Cs₂LiLaF₆ in Fm-3m was studied in SevenNet-0 (machine-learned potential), where its bulk modulus equals 33 GPa.
wurtzite AlN in P63mc (+1.5% biaxial strain in the (0001) plane) was studied in revPBE+D3(BJ), where its energy relative to the unstrained cell equals 6.389 meV/atom and its mean in-plane stress, positive in tension equals 6.532 GPa.
Within RPBE, Ga₂AlAs₃ in P3m1 is found to have an elastic constant C33 of 125.5 GPa and an elastic constant C44 of 35.16 GPa.
Within GGA-PBEsol, ordered NaCl₀.₆Br₀.₄ in Immm (on the lattice of Ag5Cl3Br2) is found to have a mean distance to the nearest neighbour of 2.730 Å and a mean distance from the Na site to its 6 nearest neighbours of 2.773 Å.
Experiment gives Cu2CoSiS4 (I-42m) a volume of 17.87 Å³/atom (diffraction). Within PET-OMat-S (machine-learned potential), Cu₂CoSiS₄ in I-42m (remark: not the ground state) is found to have a volume of 18 Å³/atom.
Experimentally, InP (F-43m) has a formation enthalpy of -88.7 kJ/mol, or -0.46 eV/atom (298 K). indium(III) phosphide in P6₃/mmc was studied in SevenNet-l3i5 (machine-learned potential), where its formation energy equals 0.1 eV/atom.
As measured, Fe0.5Ni0.5 (alloy, Fm-3m) has a saturation moment per atom of 1.69 μB (experimental value quoted from Swartzendruber et al.). FeNi in Pm-3m was studied in GGA-PBE, where its net magnetic moment equals 1.7 μB/atom.
Within SevenNet-l3i5 (machine-learned potential), LuScSi₂O₇ in C2 (-1.5% uniaxial strain along [100]) is found to have a volume of 12 Å³/atom.
Within r²SCAN, NbRuRhCo in Pmmm is found to have a density of states within about 0.2 eV of the Fermi level of 0.809 states/eV per atom and a mean Fermi velocity of 4.250 10⁵ m/s.
When MgMn2O4 (phase not stated) is measured, the saturation moment per atom is 0.029 μB (4.2 K, approximate). Within WC, magnesium manganite in Cmc2₁ is found to have a net magnetic moment of 0.0 μB/atom.
Within GGA-PBEsol, GeSiO4 in Cmmm (-1% uniaxial strain along [100]) is found to have a longest distance from Si to its first shell of neighbours of 1.804 Å and a mean transverse strain of 0.136 %.
When In3PAs2 (alloy, F-43m) is measured, the band gap is 0.7 eV (0 K, transmission edge and photoluminescence). Within HSEsol, In₃PAs₂ in P3m1 is found to have a calculated band gap of 0.6 eV.
PbSnSeTe in P4/mmm (+1.2% biaxial strain in the (001) plane) was studied in WC, where its energy relative to the unstrained cell equals 3.862 meV/atom and its mean in-plane stress, positive in tension equals 1.625 GPa.
PbCaHf₂O₆ in I-42m was studied in WC (remark: doubtful), where its mean electron effective mass equals 0.43 m_e.
Within rev-vdW-DF2, MgSnSSe in P-6m2 (at 3 GPa) is found to have a lattice constant a of 3.976 Å, a lattice constant c of 16.23 Å, a density of 3.798 g/cm³, a mean distance to the nearest neighbour of 2.527 Å, a shortest distance from Mg to its first shell of neighbours of 2.309 Å and a longest distance from Mg to its first shell of neighbours of 2.309 Å.
Ta₃VO₁₀ in Pm was studied in HSE, where its calculated smallest direct gap equals 3.122 eV.